Within PET-OMat-S (machine-learned potential), Cs3Rb3Zn2HgTe3 (Imm2) is found to have a ΔHf of -0.6 eV per atom.
Within PET-OMat-S (machine-learned potential), SrHfP2O8 (P-3m1) (remark: without LO-TO splitting) is found to have a top zone-centre optical mode of 1166 cm^-1.
Within PET-MAD-S 1.6 (machine-learned potential), MgLaCuAu (R3m) is found to have an elastic modulus C44 of 22.17 GPa, a Poisson's ratio νH in the Hill approximation of 0.353, a longitudinal acoustic velocity (polycrystalline average) of 3.477 km s⁻¹, a vt (polycrystal) of 1.656 km s⁻¹ and a ΘD (elastic) of 197.4 K.
Within PBEsol, EuLaPt2Zn2 (P-3m1) is found to have a total magnetic moment per atom of 1.2 μB/atom.
Within LDA, NaIn2I3 (Immm) (-4.5% biaxial strain parallel to (010), zero out-of-plane strain) is found to have a softest optical mode frequency at q = 0 (negative if unstable) of -28.18 cm^-1.
half-Heusler MgCuSb was studied in LDA (VWN), where its electronic DOS in a window of about ±0.2 eV centered on the Fermi energy equals 0.151 states/eV per atom.
Within PBEsol, Ni2AgAl3 (Cmmm) is found to have a ΔHf of -0.4 eV per atom.
LiYPtSn (F-43m) was studied in MS2, where its volume equals 19 Å³ per atom.
LaZnAl (Imm2) (-1% isotropic strain within the (001) plane) was studied in r2SCAN, where its length of lattice vector a equals 4.627 angstrom, its b-axis length equals 7.689 angstrom, its unit-cell edge length c equals 7.673 angstrom, its crystal density equals 5.627 g/cc, its average nearest-neighbour interatomic distance equals 2.828 angstrom and its minimum first-shell distance around Zn equals 2.663 angstrom.
Within optB88-vdW, Sr2ZnAsBi (P21/m) (remark: doubtful: it includes the strain energy of another functional's geometry) is found to have a ΔHf of -0.9 eV per atom.
Within HSE06, Cd3Se2Te (Pmm2) is found to have a computed smallest valence-to-conduction band gap at the same k-point of 1.350 eV.
Within PBEsol, CdZn4Te5 (R3m) (remark: doubtful) is found to have a static dielectric constant of 11.
HfTiHg (P4/nmm) was studied in r2SCAN, where its electronic DOS in a window of about ±0.2 eV centered on the Fermi energy equals 0.985 states/eV per atom.
SrMgZn5 (I-4m2) (in the SrMgAu5 lattice) was studied in r2SCAN+D4, where its electronic DOS in a window of about ±0.2 eV centered on the Fermi energy equals 0.312 states/eV per atom.
Within PBEsol, MgZnO2 (P-6m2) (at p = 1.5 GPa) is found to have a computed bandgap of 1.2 eV. Measurements on MgZnO2 (alloy, P63mc) find a band gap of 4.5 eV (film).
Zr5VAu2 (P-4m2) was studied in r2SCAN (remark: not the ground state), where its ΔHf equals -0.3 eV per atom.